When trigonal ZnSnS<sub>2</sub> (P3m1, no. 156) is calculated with HSE06, the computed E<sub>g</sub>^dir is 1.76 eV and the computed band gap in the presence of spin-orbit coupling is 1.40 eV.
When rhombohedral Ba<sub>6</sub>WO<sub>6</sub>(O<sub>2</sub>)<sub>3</sub> (R-3, no. 148) is calculated with HSE06, the computed E<sub>g</sub>^dir is 4.06 eV.
When orthorhombic diyttrium trisulfate (Y<sub>2</sub>(SO<sub>4</sub>)<sub>3</sub>) (C222, no. 21) is calculated with HSE06, the computed E<sub>g</sub>^dir is 7.21 eV.
When monoclinic Sr<sub>4</sub>Al<sub>6</sub>O<sub>11</sub>Te (Cm, no. 8) is calculated with HSE06, the computed E<sub>g</sub>^dir is 4.07 eV.
When CdSb-type zinc monoantimonide is calculated with HSE06, the computed E<sub>g</sub>^dir is 1.00 eV.
When triclinic Tl<sub>3</sub>MoO<sub>4</sub>(HSeO<sub>3</sub>)·2H<sub>2</sub>O (P1, no. 1) is calculated with HSE06, the computed E<sub>g</sub>^dir is 4.46 eV and the computed band gap in the presence of spin-orbit coupling is 4.10 eV.
Measurements on Cs2HfCl6 (Fm-3m) find an optical gap of 5.6 eV (powder, photoluminescence excitation maximum of the intrinsic 375 nm emission). When cubic caesium hafnium chloride (Cs<sub>2</sub>HfCl<sub>6</sub>) (Fm-3m, no. 225) is calculated with r²SCAN, the computed E<sub>g</sub>^dir is 4.68 eV.
We ran HSE06 on FrH (Pm-3m) and found that its computed E<sub>g</sub>^dir is 3.26 eV.